crystal	symmetry	case	theory	remark	cell volume per atom [Å^3/atom]	experiment
germanium dioxide (GeO<sub>2</sub>)	Pbca	-	rigid-ion Morse (force field)	-	10	GeO2 (P42/mnm): volume = 9.26 Å³/atom (diffraction)
BiMn<sub>2</sub>Pd<sub>12</sub>Sb	I4/mmm	AFM, alternating (101) planes	GGA-PBEsol	-	15	-
SrMoS4	I41/amd	-	PET-OMat-S+D3(BJ) (machine-learned potential)	-	28	-
CH<sub>8</sub>N<sub>4</sub>O<sub>4</sub>Te	P-1	under biaxial strain of -1% in the (100) plane	r2SCAN+rVV10	-	9	-
rhombohedral perovskite AlBiO<sub>3</sub>	-	-2.4% strain applied along the [11-20] axis	r²SCAN	-	11	-
Mg3Y2Lu2Co2	C2/m	C2/m order with 75% unlike pairs	r²SCAN	-	23	-
AsCI	Pmmn	-	HSE06+D3	-	39	-
AlCoRu<sub>2</sub>	P4/mmm	-	optPBE-vdW	-	13	-
C<sub>10</sub>H<sub>4</sub>Br<sub>4</sub>N<sub>2</sub>	Cc	under an applied pressure of 6 GPa	r2SCAN+D3(BJ)-ATM	-	12	C10H4Br4N2 (Cc) at ambient pressure: volume = 15.21 Å³/atom (110 K, diffraction)
La<sub>3</sub>N<sub>6</sub>Ni<sub>2</sub>	I4/mmm	-	r²SCAN	-	13	-
BiFeNbO<sub>6</sub>Sr	R3	under biaxial strain of -0.75% in the (0001) plane	HSE	-	13	-
AsCu<sub>5</sub>Mn	P4/mmm	-	GGA-PBEsol	-	13	-
Pb<sub>3</sub>Ru<sub>7</sub>	C2/m	-	HSE12s	-	16	-
CdI<sub>6</sub>Mg<sub>2</sub>	C2/m	-	HSE06+D3	-	36	-
Cu3P2O8	P-1	-	GGA-PBEsol	not the ground state	11	volume = 10.82 Å³/atom (diffraction)
Sc4C3P	R-3m	-	GGA-PBEsol	-	14	-